Simulation summary

## PNO (Cc), +1% biaxial strain in the (001) plane
HSE06 hybrid DFT results
longest distance from N to its first shell of neighbours: 1.551 Å
strain normal to the (001) plane: -0.550 %

## CdZnSSe (#31)
HSE06 hybrid DFT results
theoretical band gap: 2.3 eV
observed: Cd0.5Zn0.5S0.5Se0.5 (wurtzite, P63mc): band gap 2.43 eV (film, 300 K, optical transmission)

## MgTa2O6 (magnesium tantalate) (#12)
GGA-PBEsol results
elastic Debye temperature: 373.3 K

## Ag3ZnIn2 (#123), keeping the Mg3ZnIn2 lattice
r2SCAN meta-GGA results
mean distance to the nearest neighbour: 2.971 Å
mean distance from the Ag site to its first shell of neighbours: 3.118 Å

## ZnAl2Se3Te (#1)
GGA-PBEsol results
formation energy: -0.7 eV/atom

## LaCd2SnGe (#107)
AM05 results
density of states within about 0.2 eV of the Fermi level: 0.341 states/eV per atom

## MnAl2Te4 (#121), sheared by +3.38% between the [001] and [110] axes
r2SCAN meta-GGA results
theoretical band gap: 1.4 eV

## In2GaAlP4 (#156)
PET-OMat-S (machine-learned potential) results
mean lattice thermal conductivity at 300 K: 28.75 W/(m K)
lattice thermal conductivity across the c axis at 300 K: 32.56 W/(m K)
lattice thermal conductivity along the c axis at 300 K: 21.13 W/(m K)
mean lattice thermal conductivity at 300 K with a single isotope of each element: 29.02 W/(m K)

## brownmillerite Sr2In2O5, uniaxial strain ∥ [001]: -1%
r2SCAN meta-GGA results
volume: 16 Å³/atom
observed: unstrained Sr2In2O5 (Ima2): volume 15.46 Å³/atom (diffraction)

## Y4ZrCu (#123), keeping the Sc4ZrCu lattice
GGA-PBEsol results
density of states within about 0.2 eV of the Fermi level: 1.024 states/eV per atom
Drude plasma energy (mean over directions): 4.027 eV
Drude plasma energy (in the basal plane): 4.332 eV
Drude plasma energy (along c): 3.334 eV
resistivity times mean free path, ρλ (mean over directions): 11.67 10⁻¹⁶ Ω m²
resistivity times mean free path, ρλ (in the basal plane): 9.780 10⁻¹⁶ Ω m²

## ordered In0.2Ga0.8Sb (#44)
r2SCAN+D3(BJ)-ATM results
volume: 30 Å³/atom

## hcp cobalt (#194), sheared by +4.5% between the [1-100] and [0001] axes
GGA-PBEsol results
density of states within about 0.2 eV of the Fermi level: 0.858 states/eV per atom
mean Fermi velocity: 3.431 10⁵ m/s
spin polarisation near the Fermi level: -62.27 %
largest spin moment on one atom: 1.635 μB
energy relative to the unstrained cell: 7.547 meV/atom
shear stress: 5.007 GPa
observed: unstrained Co (P63/mmc): ordered moment 1.71 μB (powder, for Co)

## In2Al3P5 (I-4m2), at 3 GPa
DFT-LDA results
theoretical band gap: 1.2 eV

## Cs2RbAsF6 (#225)
PET-MAD-S 1.6 (machine-learned potential) results
remark: without LO-TO splitting
highest zone-center phonon frequency: 459 cm-1

## Au3Zn2 (#71)
GGA-PBEsol results
density: 15.28 g/cm³
mean distance to the nearest neighbour: 2.699 Å
lattice constant a: 2.992 Å
lattice constant b: 3.561 Å
lattice constant c: 14.72 Å
mean distance from the Zn site to its 14 nearest neighbours: 2.922 Å

## Sr3Ga2SnGe (#44)
BLYP results
volume: 31 Å³/atom

## rhombohedral bismuth, (11-20) biaxial strain, ε = +1.6%
mBEEF results
volume: 35 Å³/atom
observed: unstrained Bi (R-3m): volume 35.07 Å³/atom (78 K, diffraction)

## Li4CdN2 (#166)
r2SCAN meta-GGA results
lattice constant a: 3.599 Å
lattice constant c: 20.49 Å
density: 3.645 g/cm³
mean distance to the nearest neighbour: 2.047 Å

## Li2AuAs (#194)
vdW-DF3-opt1 results
volume: 17 Å³/atom

## Sc2HfRh2 (P-3m1)
HSE06 hybrid DFT results
elastic constant C33: 136.5 GPa
elastic constant C44: 64.57 GPa
Poisson's ratio (Hill average): 0.338
longitudinal speed of sound in a polycrystal: 4.731 km/s
transverse speed of sound in a polycrystal: 2.341 km/s
elastic Debye temperature: 289.7 K

## Sn3Si4Ge2C3 (Cm)
SG4 results
volume: 18 Å³/atom

## NaSrAlF6 (#149)
HSE06 hybrid DFT results
remark: doubtful: two programs disagree under PBEsol
theoretical band gap: 9.1 eV

## BaRuAs (P4/nmm)
DFT-LDA results
volume: 27 Å³/atom

## Sc4Nb4Sn3Ge (#107)
r2SCAN meta-GGA results
formation energy: -0.5 eV/atom

## La6As2SbBiP2 (C2/m)
HSE06 hybrid DFT results
density of states within about 0.4 eV of the Fermi level: 0.082 states/eV per atom
energy of mixing from La6As2SbBi3 and La6As2SbP3 in the C2/m structure: 37.08 meV/atom

## MgHg5Se4Te2 (#157)
SevenNet-l3i5 (machine-learned potential) results
volume: 32 Å³/atom

## HfTaN (#129)
PET-OMat-S (machine-learned potential) results
volume: 14 Å³/atom

## Zn3InAlSeS5 (#146)
GGA-PBEsol results
mean electronic relative permittivity: 6.147
long-wavelength refractive index (mean over directions): 2.479
birefringence (extraordinary less ordinary index): 0.037

## HfTiZrPd (P4mm)
GGA-PBEsol results
formation energy: -0.3 eV/atom

## NbCr2C2 (#166)
HSE06 hybrid DFT results
remark: without LO-TO splitting
highest zone-center phonon frequency: 624 cm-1

## TiTaSi3C5 (#156)
HSE06 hybrid DFT results
formation energy: -0.1 eV/atom

## TaWMo2 (C2/m)
r2SCAN meta-GGA results
phonon-limited resistivity at 300 K: 5 μΩ cm